Calculated properties

formula; symmetry; case; measured; functional; remark; result
rock-salt CdS; -; -; CdS (F-43m): volume = 24.81 Å³/atom (diffraction); r²SCAN; -; cell volume per atom 20.3 Å³/atom
monoclinic Ge2SbTe4; C2/m, #12; -; -; r2SCAN+rVV10, from the Fermi surface; -; direction-averaged plasma frequency 2.96 eV
Ba4Y2Fe2O11; Pmc21; -; -; r2SCAN+U with the gap of HSE06, with independent particles; -; "extinction coefficient k of the film at 248 nm 0.80; film refractive index at 248 nm 2.25"
orthorhombic La2S3; Pnma, #62; wavelength: 670, thickness: 2000, diameter: 20, bias: 3, gap: HSE06, bands: semilocal, electron mobility: 30; -; HSE06, with r2SCAN's spin-orbit correction; with an input set by hand; theoretical absorber energy bandgap (E_g) in the photodiode 1.57 eV
monoclinic Zr6C2N; C2/m, #12; spin-orbit: if heavy; -; r²SCAN; -; "ω_log (r2SCAN, with any SOC correction) 19.8 meV; clean-limit London penetration depth (r2SCAN, with any spin-orbit correction) 61 nm; clean-limit coherence length (r2SCAN, with any SOC correction) 93 nm; relative spread of the superconducting gap over the Fermi surface (r2SCAN, with any SOC correction) 40 %; product λ⟨ω²⟩ of EPC constant and mean square phonon frequency in r2SCAN, with any SOC correction 552 meV²"
rhombohedral Hf2Zr2C3O; R-3m, #166; -; -; r2SCAN, with independent particles; -; "extinction coefficient k of the film at 193 nm 1.56; film refractive index at 193 nm 2.08; thickness for OD 3 at 193 nm 68 nm"
orthorhombic Ca2ZrO4; Pbam, #55; -; -; a fit to the RPA's screening (on r2SCAN's bands); -; reciprocal screening length 1.43 Å⁻¹
monoclinic Pd9Te4; P21/c, #14; -; -; r²SCAN; -; "hyperbolic bandwidth 0.00 eV; chroma √(a*² + b*²) 6.7; lightness in CIE L*a*b* colour space 78; CIELAB red–green component 2; CIE b* 7; smallest principal plasma frequency ħω_p 1.40 eV"
orthorhombic Tb3ThN4; Cmmm, #65; (201) slab; -; r²SCAN; -; E_vac − E_F 1.59 eV
tetragonal MgZrN2; I41/amd, #141; -; -; r²SCAN; -; "electric field gradient V_zz at the N site 1.05 10²¹ V/m²; field-gradient asymmetry (V_xx − V_yy)/V_zz at the N nucleus 0.79; position of the highest-frequency N-14 NQR line 0.493 MHz"
tetragonal CaNi2Ge2; I4/mmm, #139; -; -; r2SCAN+rVV10; -; E_form -0.57 eV atom⁻¹
orthorhombic Cu2MgIn2S5; C2221, #20; -; -; TASK; -; theoretical bandgap 1.41 eV